DFT results

DFT (LDA) gives monoclinic ordered Na0.5Li0.5YTe2 in Cm a calculated smallest valence-to-conduction band gap at the same k-point of 0.968 eV.

r2SCAN+SOC predicts that MgSn2ZnO4 in P4/nmm has a calculated smallest valence-to-conduction band gap at the same k-point of 1.790 eV.

DFT-r2SCAN gives rhombohedral Ru4CSi3 in R3 (remark: doubtful: the gap is so narrow that the bands may be crossed or inverted) a calculated smallest valence-to-conduction band gap at the same k-point of 0.164 eV.

PBE+D3(BJ) gives rhombohedral ordered ZnSn0.5Ge0.5O3 in R3 (at 4 GPa) a calculated smallest valence-to-conduction band gap at the same k-point of 2.118 eV.

DFT-PBEsol predicts that corundum-type gallium oxide has a calculated smallest valence-to-conduction band gap at the same k-point of 2.926 eV. Experiment gives it a smallest direct gap of 5.32 eV (corundum).

DFT-HSE06 gives monoclinic YIn3Sc4N8 in Pm (-0.8% biaxial strain in the (001) plane) a calculated smallest valence-to-conduction band gap at the same k-point of 2.040 eV.

GW (G₀W₀@PBE) gives perovskite-type rubidium niobate in Amm2 (-4.5% biaxial strain in the (001) plane) a calculated smallest valence-to-conduction band gap at the same k-point of 4.414 eV.

AM05 predicts that tetragonal titanium dioxide (TiO2) in P42/nmc has a calculated smallest valence-to-conduction band gap at the same k-point of 2.515 eV. Measurements on TiO2 (anatase, I41/amd) find a smallest direct gap of 3.5 eV.

PBE0@PBE predicts that alpha-tin selenide (-1.6% biaxial strain in the (100) plane) has a calculated smallest valence-to-conduction band gap at the same k-point of 1.562 eV. Measurements on unstrained SnSe (orthorhombic layered Pmcn, Pnma) find a smallest direct gap of 1.05 eV (300 K, polarised white-light reflection/transmission).

DFT-PBE predicts that orthorhombic TaBiPb2O6 in Amm2 has a calculated smallest valence-to-conduction band gap at the same k-point of 1.869 eV.

DFT-PBE predicts that orthorhombic Zr2PbBaO6 in Amm2 (+4.5% biaxial strain in the (001) plane, other dimensions held) has a calculated smallest valence-to-conduction band gap at the same k-point of 3.561 eV.

r2SCAN0 predicts that CuAu-I Al0.5Ga0.5As has a calculated smallest valence-to-conduction band gap at the same k-point of 2.802 eV.

GW (G₀W₀@PBE) predicts that monoclinic GeSi2O6 in C2 has a calculated smallest valence-to-conduction band gap at the same k-point of 7.891 eV.

r2SCAN+rVV10 gives rhombohedral ScAsSe2Te in R3m (on the lattice of ScSbSe2Te) a calculated smallest valence-to-conduction band gap at the same k-point of 1.044 eV.

DFT-r2SCAN gives monoclinic ordered W0.5Mo0.5SSe in Pm (+1.5% uniaxial strain along [100]) a calculated smallest valence-to-conduction band gap at the same k-point of 1.580 eV. Experiment gives W0.5Mo0.5SSe (alloy, P63/mmc) an optical gap of 1.74 eV (nanostructure, UV-Vis absorbance).

DFT-PBEsol gives orthorhombic TlSbHf2O6 in Amm2 a calculated smallest valence-to-conduction band gap at the same k-point of 2.591 eV.

GW (G₀W₀@PBE) predicts that beta-indium monoselenide has a calculated smallest valence-to-conduction band gap at the same k-point of 0.927 eV. As measured, it has a band gap of 1.28 eV.

HSE06@PBE predicts that ZnAl6SnN8 in Pm (-4.5% uniaxial strain along [010]) has a calculated smallest valence-to-conduction band gap at the same k-point of 3.363 eV.

DFT-HSE06 gives a two-dimensional structure of MoW2S4Se2 a calculated smallest valence-to-conduction band gap at the same k-point of 2.317 eV.

DFT-PBEsol gives rhombohedral Pb4GeSeTe4 in R3m (+0.8% biaxial strain in the (0001) plane) a calculated smallest valence-to-conduction band gap at the same k-point of 0.480 eV.

DFT-PBEsol predicts that orthorhombic Zr2SnMg3O9 in Cmmm (at 12 GPa) has a calculated smallest valence-to-conduction band gap at the same k-point of 1.792 eV.

DFT-PBE gives hexagonal ZrSiC2 in P63mc a calculated smallest valence-to-conduction band gap at the same k-point of 0.940 eV.

DFT-HSE06 predicts that Ga4P2AsSb in Pmm2 has a calculated smallest valence-to-conduction band gap at the same k-point of 1.258 eV.

HSE06@PBE predicts that wurtzite GaP in P63mc (+1% uniaxial strain along [11-20], other dimensions held) has a calculated smallest valence-to-conduction band gap at the same k-point of 2.045 eV. As measured, GaP (P63mc) has a band gap of 2.19 eV (nanostructure, film, 10 K, photoluminescence excitation).

DFT-HSE06 predicts that Zn2SSe in P-4m2 has a calculated smallest valence-to-conduction band gap at the same k-point of 2.626 eV.

DFT-HSE06 predicts that cubic strontium titanate in Pm-3m (+2.25% uniaxial strain along [111]) has a calculated smallest valence-to-conduction band gap at the same k-point of 3.444 eV. In experiments on unstrained SrTiO3 (cubic perovskite, Pm-3m), the smallest direct gap is 3.75 eV.

GW (G₀W₀@PBE) predicts that trigonal GaCu2ScO4 in P-3m1 (at 12 GPa) has a calculated smallest valence-to-conduction band gap at the same k-point of 3.331 eV.

DFT-PBE gives alpha-cristobalite SiO2 in P41212 a calculated smallest valence-to-conduction band gap at the same k-point of 5.616 eV. Experiment gives SiO2 (P42/mnm) an optical gap of 8.75 eV (single crystal, 290 K, optical absorption threshold).

PBE+D3 gives trigonal Al3As2Sb in P3m1 (-4.5% biaxial strain in the (11-20) plane) (remark: doubtful: the gap is so narrow that the bands may be crossed or inverted) a calculated smallest valence-to-conduction band gap at the same k-point of 0.597 eV.

HSE06@PBE predicts that BaSrZr2O6 in Amm2 (+1.5% biaxial strain in the (100) plane) has a calculated smallest valence-to-conduction band gap at the same k-point of 5.551 eV.

LDA (VWN) gives rhombohedral ordered PbSe0.5Te0.5 in R-3m a calculated smallest valence-to-conduction band gap at the same k-point of 0.390 eV. Experimentally, PbSe0.5Te0.5 (alloy, Fm-3m) has a band gap of 0.3 eV (300 K, optical gap).

GW (G₀W₀@PBE) predicts that tetragonal strontium aluminum niobate (Sr2AlNbO6) in P4/mmm has a calculated smallest valence-to-conduction band gap at the same k-point of 2.902 eV.